DFT results

DFT (LDA) run on CuAl2-type CrSb₂ finished: magnetic moment per atom = 0.64 μ_B/atom; vs experimental value: saturation moment per atom = 0.4 μB (saturation moment)
DFT (LDA) run on NbVO₄ (space group P-42₁m), (100)-oriented surface, 9.4 Å thick film finished: magnetic moment per atom = 0.33 μ_B/atom